Calculated properties

Mg5Ni3O8 [R-3m, rhombohedral] (120° magnetic order) was studied in HSE06 hybrid DFT, where its net spin moment equals 0.00 μB per atom. Within PET-OMat-S (machine-learned potential), CoCuAs [F-43m] is found to have an E_form of 0.07 eV/atom. MgCdBe2Te4 [P3m1, trigonal] was studied in HSE06 hybrid DFT, where its elastic modulus C33 equals 108.8 GPa, its elastic modulus C44 equals 14.26 GPa, its Poisson's ratio (Hill) equals 0.309, its longitudinal wave speed c_L in a polycrystal equals 3.837 km s⁻¹, its transverse acoustic velocity v_T in polycrystalline form equals 2.018 km s⁻¹ and its elastic-constant Debye temperature T_D equals 221.0 K. Within PET-OMat-S (machine-learned potential), Co2NiCu [P21/m] is found to have an isotropic shear modulus μ (Hill approximation) of 78.64 GPa, a Hill Young's modulus E_H of 206.3 GPa, a Poisson's ratio (Hill) of 0.312, a longitudinal wave speed c_L in a polycrystal of 5.647 km s⁻¹, a transverse acoustic velocity v_T in polycrystalline form of 2.953 km s⁻¹ and an elastic-constant Debye temperature T_D of 441.5 K. NbRh2 [Fd-3m, cubic] was studied in rSCAN (remark: doubtful: it includes the strain energy of another functional's geometry), where its E_form equals -0.19 eV/atom. Cu2HgGeS2Te2 [Fmm2, orthorhombic] was studied in PET-OMAD-S (machine-learned potential) (remark: without LO-TO splitting), where its top zone-centre optical mode equals 304 cm-1. Ba2MnS3 [Pnma, orthorhombic] (same cell size and shape as Ba2ZnS3) was studied in DFT (PBEsol), where its CBM effective mass equals 1.27 m₀. CO2 [Pbcn, orthorhombic] (1 GPa) was studied in r2SCAN meta-GGA (remark: doubtful), where its hole effective mass (harmonic mean over directions) equals 2.981 m₀. Within DFT (PBEsol), CuSnGeO5 [C2/c, monoclinic] is found to have an E_form of -1.32 eV/atom. Ag3CuAl6 [P3m1, trigonal] was studied in rMS-RPBEl, where its calculated band gap equals 0.00 eV. Within GFN1-xTB (tight binding), TiSe2 [R3m, rhombohedral] (remark: doubtful: it relaxed to a cell whose proportions differ from the given one's by over 8%) is found to have an electronic DOS in a window of about ±0.2 eV centered on the Fermi energy of 1.728 states/eV per atom and a Fermi velocity averaged over the Fermi surface of 0.596 10⁵ m/s. Within SevenNet-0 (machine-learned potential), Sr6SnO8 [Fm-3m, cubic] is found to have an atomic volume of 17.8 A^3/atom. Within DFT (PBEsol), InGa2BN4 [P-4m2] is found to have an atomic volume of 10.7 A^3/atom. Heusler TiFe2Sn [Fm-3m] was studied in PET-OMat-S (machine-learned potential), where its bulk modulus K equals 174 GPa. Measurements on unstrained TaB2 (P6/mmm) find a volume of 8.93 Å³/atom (diffraction). Within MACE-MPA-0 (machine-learned potential), AlB2-type TaB2 [P6/mmm, hexagonal] ((10-10) in-plane biaxial strain of +1.5%) is found to have an atomic volume of 9.4 A^3/atom. Ca6Fe2O [Fm-3m] was studied in DFT (PBEsol), where its bulk modulus K equals 34 GPa.